First-principles data

crystal  symmetry  case  experiment  method  remark  calculated minimum direct band gap [eV]
tetragonal SrZrO3  I4/mcm  -0.8% uniaxial strain along [001]  -  BLYP  -  3.602
AlGa2As3  Imm2  under biaxial strain of -0.8% in the (001) plane  -  mBJ  -  1.909
ScGe2SbSe5  P3m1  under biaxial strain of -1.5% in the (0001) plane  -  r2SCANh  -  1.175
AlBiSc2O6  R3  uniaxial [0001] strain of +1%  -  revPBE  -  2.663
thortveitite-type magnesium diarsenate  C2/m  under biaxial strain of +1.5% in the (010) plane  -  PBE0@PBE  -  5.752
silicon(IV) sulfide  I-42d  lattice fixed to that of GeS2  -  GLLB-SC  -  5.516
Ga2PSb  P-4m2  on the lattice of Ga2PAs  -  r2SCAN+D4  -  0.446
cubic strontium difluoride  -  -  -  HSE  -  8.923
K3BiSbCl9  P3m1  -  -  GGA-PBEsol  -  2.735
zinc blende Si0.5Ge0.5  F-43m  -  -  PBE0@PBE  -  3.146
β-GaS  P63/mmc  -  smallest direct gap = 2.79 eV (powder, diffuse reflectance)  r2SCAN+D4  -  2.065
MgY2Te4  P-6m2  -  -  GW (G0W0 from PBEsol)  -  2.064
3R-moly disulfide  R3m  -  -  GW (G0W0 from PBE)  -  2.211
Ge3N4  I-43d  -  -  GGA-PBEsol  -  1.916
LaOF  F-43m  -  -  GW (G0W0 from PBE)  -  7.470
ordered In0.75Ga0.25Te  -  2D form, +3% in-plane biaxial strain  -  HSE06@PBE  -  1.415
lanthanum yttriate  P3m1  under biaxial strain of -3.6% in the (11-20) plane  -  B3LYP  -  6.174
hafnium(IV) silicate  Imm2  lattice fixed to that of GeSiO4  -  GGA-PBEsol  -  4.480
AlGa2AsSb2  P3m1  -  -  HSEsol  -  0.831
ordered In0.5GaAl0.5O3  Cm  under biaxial strain of -1.5% in the (010) plane  -  HSE06@PBE  -  3.753
AlTaO4  C2/m  -  -  GGA-PBEsol  -  4.397
ZrSrO2I2  P4mm  -  -  HSE06@PBE  -  3.414
HfZrO4  P21/c  -  -  r²SCAN  -  4.254
ordered YSc0.5Al0.5N2  R3m  -  -  r2SCAN+rVV10  -  1.544
Sn3MgO4  P4mm  under 8 GPa pressure  -  HSE06@PBE  -  1.886
C  Fd-3m  +0.75% biaxial strain in the (111) plane  unstrained C (diamond, Fd-3m): smallest direct gap = 7.2 eV (298 K)  HSE  -  6.841
YbGePI  R3m  -  -  r2SCAN+rVV10  4f levels left out  1.418
2H-carborundum  -  under biaxial strain of +1.5% in the (0001) plane  unstrained SiC (3C, F-43m): smallest direct gap = 5.8 eV (X5v-X1c critical point transition, assigned with band calculation, reflectivity)  GFN1-xTB (tight binding)  -  4.282
Na2HCl  R-3m  under biaxial strain of +0.5% in the (10-10) plane  -  GGA-PBEsol  -  3.982
Al3Ga2InN6  P3m1  under biaxial strain of -1.6% in the (11-20) plane  -  HSE06@PBE  -  2.288
cubic rubidium trifluorocadmate  -  strained +2.25% in shear between [001] and [110]  -  HSE06@PBE  -  6.904
SnPt2S6  P-3m1  -  -  HSE  -  1.702